First-principles data

According to DFT-r2SCAN, MnRuSn4 (space group I422) has a B_0 of 97 GPa. According to DFT-r2SCAN, CuAl8 (space group I4/mmm) has a B_0 of 100 GPa. At the DFT-r2SCAN level, Hf2Mn (space group Fd-3m) shows a B_0 of 99 GPa. At the r2SCAN+rVV10 level, Ag2MgSnTe4 (space group I-42m) shows a B_0 of 43 GPa. According to DFT-r2SCAN, Sc3OsCu2 (space group P-3m1) has a B_0 of 118 GPa. At the r2SCAN+rVV10 level, ordered ZnTe0.2Se0.8 (space group I-4m2) shows a B_0 of 64 GPa. At the DFT-r2SCAN level, BaPt3Si (space group P4mm) shows a B_0 of 127 GPa. At the DFT-r2SCAN level, Li8Ti4O11 (space group P1) shows a B_0 of 107 GPa. According to DFT-r2SCAN, NbNi5 (space group F-43m) has a B_0 of 229 GPa. According to DFT-r2SCAN, Sc5Sb3S (space group P6_3/mcm) has a B_0 of 85 GPa. At the DFT-r2SCAN level, Mn4Co5Ga (space group P4/mmm) shows a B_0 of 191 GPa. According to DFT-r2SCAN, elpasolite Cs2KInF6 has a B_0 of 37 GPa. According to r2SCAN+rVV10, Rb2Pb2Te3 (space group C2/c) has a B_0 of 22 GPa. At the DFT-r2SCAN level, Mg2Ge2As3P (space group C2) shows a B_0 of 62 GPa. At the DFT-r2SCAN level, Ca5Al2 (space group Ibam) shows a B_0 of 29 GPa. At the r2SCAN+rVV10 level, K2MgGeSe4 (space group I-42m) shows a B_0 of 27 GPa. According to DFT-r2SCAN, SrCuSeF (space group P4/nmm) has a B_0 of 66 GPa. According to r2SCAN+U, PbMnO(BO3) (space group Pnma) has a B_0 of 65 GPa. According to DFT-r2SCAN, double perovskite strontium aluminum tantalate (space group Fm-3m) has a B_0 of 188 GPa. At the DFT-r2SCAN level, sodium cyanamide (space group C2/m) shows a B_0 of 48 GPa. According to DFT-PBEsol, Ti3SnN (space group P4/mmm) has a B_0 of 167 GPa. According to DFT-r2SCAN, Ca3TlN (space group Pm-3m) has a B_0 of 53 GPa. At the DFT-r2SCAN level, FeSiB (space group Pnnm) shows a B_0 of 152 GPa. According to DFT-r2SCAN, LiTl2InF6 (space group Fm-3m) has a B_0 of 51 GPa. According to DFT-r2SCAN, AgHgF3 (space group R3c) has a B_0 of 60 GPa. At the r2SCAN+rVV10 level, RbNaS (space group P4/nmm) shows a B_0 of 26 GPa. According to r2SCAN+rVV10, Sr2(NO3)(OH)3 (space group P-62m) has a B_0 of 65 GPa. According to DFT-r2SCAN, NpO2 (space group Fm-3m) has a B_0 of 212 GPa. Experiment gives it a bulk modulus of 200 GPa (fluorite, high-pressure X-ray diffraction). At the r2SCAN+rVV10 level, wurtzite cadmium telluride (space group P6_3mc) shows a B_0 of 42 GPa. In the lab, CdTe (zincblende, F-43m) shows a bulk modulus of 42 GPa. At the DFT-r2SCAN level, Ba(OCN)I (space group Pnma) shows a B_0 of 30 GPa. According to r2SCAN+rVV10, SbSeBr (space group Pnma) has a B_0 of 22 GPa. According to r2SCAN+U, Li11Mn12(BO3)12 (space group P1) has a B_0 of 90 GPa.